Computed values

orthorhombic AuRb₂As in #63, same cell size and shape as Cs₂AuAs
functional: HSE06 hybrid DFT
calculated energy band gap: 1.23 eV

orthorhombic CuSi in #71
functional: GAM
calculated energy band gap: 0.00 eV

IrAg2In3 in P2/m
functional: PBEsol+SOC
calculated energy band gap: 0.00 eV

tetragonal silver gallium disulfide, uniaxial strain ε = -0.75% along [001]
functional: HSE06 hybrid DFT
calculated energy band gap: 2.24 eV
experimental value: unstrained AgGaS2 (I-42d): band gap = 2.7 eV (77 K, photoluminescence excitation)

tetragonal Rb₂GeF₄Br₂ in #139, +2.25% equibiaxial strain in (100)
functional: B3PW91
calculated energy band gap: 5.66 eV

orthorhombic CdPb₃Te₄ in #47
functional: DFT-LDA
calculated energy band gap: 0.00 eV

BaSr2In3Sn3H3 in R3
functional: DFT (PBEsol)
calculated energy band gap: 0.43 eV

cubic Sc₆Zn₂O in #225, same cell size and shape as Mg₂Sc₆O
functional: HSE06 hybrid DFT
calculated energy band gap: 0.00 eV

triclinic KICl in #1
functional: HSE06 hybrid DFT
calculated energy band gap: 2.79 eV

triclinic PtBaSe₆ in #2
functional: GW (G₀W₀@HSE06)
calculated energy band gap: 2.19 eV

hexagonal Hf₂OS in #194, same cell size and shape as Hf₂CS
functional: r2SCAN meta-GGA
calculated energy band gap: 0.00 eV

orthorhombic trifluorosilane in #36, at 3 GPa
functional: r2SCAN+D3(BJ)
calculated energy band gap: 9.07 eV

CsLi2BiBr6 in R-3, +1% biaxial strain in the (10-10) plane, other dimensions held
functional: HSE06 hybrid DFT
calculated energy band gap: 4.23 eV

rhombohedral Ni₃Pt in #166, +1.5% [11̄00]/[0001] shear strain
functional: HISS
remark: doubtful: the cell isn't fully relaxed
calculated energy band gap: 0.00 eV

SrLuAuSTe2 in Cmcm
functional: HSE06 hybrid DFT
calculated energy band gap: 1.50 eV

LaInOSe2 in P4/nmm
functional: HSE06 hybrid DFT
calculated energy band gap: 1.85 eV

tetragonal Zn₂STe in #115, uniaxial strain ε = +0.8% along [001]
functional: r2SCAN meta-GGA
calculated energy band gap: 1.41 eV
experimental value: unstrained ZnS0.5Te0.5 (alloy): band gap = 2.36 eV

cubic Ni₄CdSc in #216, same cell size and shape as ScMnNi₄
functional: HSE03
calculated energy band gap: 0.00 eV

monoclinic iron(II) diphosphate in #12
functional: HSE06 hybrid DFT
remark: doubtful: the run may have ended in a false, metastable or unconverged electronic or spin state
calculated energy band gap: 1.00 eV

tetragonal Sc₂Y₂O in #123
functional: DFT-LDA
calculated energy band gap: 0.00 eV

monoclinic La₆SbAs₃Se₂ in #5, same cell size and shape as Y₆SbAs₃Se₂
functional: HSE06 hybrid DFT
calculated energy band gap: 0.00 eV

triclinic W₂BiCuO₈ in #1, -0.5% equibiaxial strain in (001)
functional: HSE06 hybrid DFT
calculated energy band gap: 2.29 eV
experimental value: unstrained W2BiCuO8 (P1): band gap = 1.8 eV (powder, UV-visible absorption)

monoclinic AuNaRb₃ICl₂ in #6, +2.25% [100]/[010] shear strain
functional: DFT (PBEsol)
calculated energy band gap: 3.01 eV

monoclinic W₂GeSi₃ in #8
functional: HSE06 hybrid DFT
calculated energy band gap: 0.00 eV